DFT results

Q: What does GGA-PBEsol give for ordered In0.5Al0.5P0.5Sb0.5 in R3m?
A: The cell volume per atom is 27.2 Å³/atom.

Q: What does GGA-PBEsol give for Bi2Cu4LiP in P4/mmm?
A: The formation energy from the elements is 0.02 eV/atom.

Q: What does SevenNet-l3i5 (machine-learned potential) give for NbRu2Ag in Fm-3m?
A: The cell volume per atom is 16.0 Å³/atom.

Q: What does GGA-PBEsol give for GaLa2O6Sc in Fm-3m (at 5 GPa)?
A: The computed Eg (direct) is 3.171 eV.

Q: What does HSE06@PBE give for ordered GeS0.5Se0.5 in P21/m (-0.8% uniaxial strain along [100])?
A: The computed Eg (direct) is 1.550 eV.
Experimentally, unstrained GeS0.5Se0.5 (alloy, Pnma) has a smallest direct gap of 1.38 eV (polarised absorption and photoreflectance).

Q: What does GGA-PBEsol give for KLuS2 in R-3m (-1.5% biaxial strain in the (10-10) plane)?
A: The strain-induced change in total energy is 3.532 meV/atom and the mean in-plane stress (negative in compression) is -1.611 GPa.

Q: What does MACE-MPA-0 (machine-learned potential) give for ordered Hf0.5Zr0.5Si2 in P2/c?
A: The lowest optical phonon frequency at Γ (imaginary shown as negative) is 95.48 1/cm.

Task: estimate the GGA-PBEsol result for Sn2PO4Cl in Ama2 (+1.6% biaxial strain in the (001) plane).
Answer: lattice parameter a 13.29 Å, b-axis lattice constant 9.034 Å, cell parameter along the c axis 4.709 Å, density 4.322 g cm⁻³, ⟨dNN⟩ 1.889 Å and shortest O–neighbor distance in the first coordination shell 1.539 Å
In experiments on Sn2PO4Cl (Ama2), a = 13.52, b = 8.673, c = 4.74 Å (diffraction, on the paper's own axes).